First-principles data

Task: estimate the r²SCAN+U result for monoclinic CoFeF6 [P2/m].
Answer: maximum on-site magnetic moment 4.06 μ_B, saturation magnetisation μ_0M_s 0.00 T and energetic preference for ferromagnetism over the lowest-lying alternative ordering -208 meV per magnetic atom

In the lab, TaS2 (Fmm2) shows a volume of 35.06 Å³/atom (diffraction).
Q: What does r²SCAN+rVV10 give for 6R-tantalum(IV) sulfide?
A: The V/N is 19.4 Å³ per atom.

Task: estimate the HSE06 hybrid DFT result for Mg2HgF6 [R3].
Answer: V/N 13.1 Å³ per atom

Measurements on MgSiO2(OH)2 (phase H, Pnnm) find a density of 3.466 g/cm³.
Q: What does r²SCAN+rVV10 give for monoclinic MgSiO2(OH)2 [Pm]?
A: The mass density is 3.43 g/cc, the decomposition energy ΔEd (compound minus competing phases) is 114 meV atom⁻¹ and the cohesive energy of the solid is 5.09 eV/atom.

Q: What does r2SCAN meta-GGA give for orthorhombic Tl2HgSe4 [Cmc21]?
A: The enthalpy of formation is -0.26 eV/atom.

Q: What does r2SCAN meta-GGA give for Ta3Re [Fm-3m]?
A: The mass density is 17.91 g/cc, the cohesive energy of the solid is 8.10 eV/atom and the density of states at the Fermi level is 0.74 per eV per atom.

Experimentally, SrBr2 (P4/n) has a volume of 32.08 Å³/atom (diffraction).
Task: estimate the DFT (PBE) result for trigonal strontium bromide [P-3m1].
Answer: V/N 43.3 Å³ per atom

Task: estimate the r²SCAN+rVV10 result for SrSn2P2 [R-3m].
Answer: net magnetic moment μ 0.00 μB per atom

Task: estimate the AFQMC on cohesion (against r²SCAN+rVV10) result for CsRbO [P21/m].
Answer: auxiliary-field quantum Monte Carlo correction to the cohesive energy -0.11 eV/atom

Task: estimate the r2SCAN meta-GGA result for orthorhombic FeNiPt [Imm2].
Answer: enthalpy of formation -0.23 eV/atom

Task: estimate the DFT (PBE) result for hexagonal LiCo6Ge6 [P6/mmm].
Answer: enthalpy of formation -0.25 eV/atom

Q: What does r2SCAN meta-GGA give for hexagonal Sc3Zr2Pt3 [P63/mcm]?
A: The enthalpy of formation is -1.01 eV/atom.

In experiments on LaOS (Cmce), the optical gap is 2.56 eV (the onset of absorption within the sulphur pairs, at an unstated temperature, by diffuse reflectance, on a powder).
Q: What does HSE06 hybrid DFT give for LaOS [Cmce]?
A: The theoretical bandgap is 2.50 eV.

Task: estimate the DFT (PBE) result for Tm3GeO [Pm-3m].
Answer: V/N 19.5 Å³ per atom

Task: estimate the DFT (PBE) result for hexagonal Ti5CuIn3 [P63/mcm].
Answer: net magnetic moment μ 0.14 μB per atom

Task: estimate the r²SCAN+rVV10 result for monoclinic potassium fluorochromate [Cc].
Answer: net magnetic moment μ 0.00 μB per atom

Q: What does r2SCAN meta-GGA give for trigonal Fe3Ir4Al [P-3m1]?
A: The mass density is 14.93 g/cc, the decomposition energy ΔEd (compound minus competing phases) is -1 meV atom⁻¹ and the density of states at the Fermi level is 0.24 per eV per atom.

Task: estimate the r2SCAN meta-GGA result for cubic ZrNi4Sn [F-43m].
Answer: maximum on-site magnetic moment 0.21 μ_B, saturation magnetisation μ_0M_s 0.09 T, abs(P(EF)) 24 % and energetic preference for ferromagnetism over the lowest-lying alternative ordering 5 meV per magnetic atom

Task: estimate the HSE06 hybrid DFT result for rhombohedral AuScSe2 [R-3m].
Answer: theoretical bandgap 1.54 eV

Q: What does r2SCAN meta-GGA give for rhombohedral cadmium nitride [R-3c]?
A: The V/N is 15.6 Å³ per atom.

Task: estimate the r2SCAN meta-GGA result for Li2RhBi [F-43m].
Answer: V/N 16.3 Å³ per atom

Q: What does DFT (PBE) give for orthorhombic NbGa4 [Cmcm]?
A: The net magnetic moment μ is 0.00 μB per atom.

Task: estimate the r2SCAN meta-GGA result for monoclinic KHBPO5 [Cc].
Answer: V/N 12.3 Å³ per atom

Task: estimate the r²SCAN+U+rVV10 result for trigonal TlCrF3 [P3121].
Answer: enthalpy of formation -2.41 eV/atom

Q: What does r2SCAN meta-GGA give for orthorhombic Cr2S2Cl [Pnma]?
A: The net magnetic moment μ is 1.40 μB per atom.

Q: What does r2SCAN meta-GGA give for tetragonal LaRhPtGeSi [P4/nmm]?
A: The net magnetic moment μ is 0.00 μB per atom.

Task: estimate the PBEsol+DMFT at 600 K, paramagnetic result for Mn2Se3 [R-3c] (double counting: following, kelvin: 600).
Answer: theoretical energy gap of the paramagnetic state from dynamical mean-field theory 0.0 eV, DMFT long-time local moment along one axis in the paramagnetic state, maximum over sites 4.1 μ_B and largest DMFT instantaneous on-site magnetic moment (z component) 4.25 μ_B

Task: estimate the r²SCAN+rVV10 result for Cs2AgBiF6 [I4/m].
Answer: V/N 20.0 Å³ per atom

Q: What does r2SCAN meta-GGA give for hexagonal LiGaGe [P63mc]?
A: The net magnetic moment μ is 0.00 μB per atom.

When V2O3 (C2/c) is measured, the ordered moment is 1.2 μB (for V, neutron diffraction).
Task: estimate the r2SCAN meta-GGA result for orthorhombic vanadium(III) oxide [Ibca].
Answer: maximum on-site magnetic moment 1.59 μ_B, saturation magnetisation μ_0M_s 0.91 T, abs(P(EF)) 100 % and energetic preference for ferromagnetism over the lowest-lying alternative ordering 12 meV per magnetic atom

Task: estimate the r2SCAN meta-GGA result for Ce2NTe [R-3m].
Answer: maximum on-site magnetic moment 0.87 μ_B, saturation magnetisation μ_0M_s 0.00 T, abs(P(EF)) 0.0 % and energetic preference for ferromagnetism over the lowest-lying alternative ordering -15 meV per magnetic atom

Task: estimate the DFT (PBE) result for rhombohedral Sc2SbS [R-3m].
Answer: V/N 21.3 Å³ per atom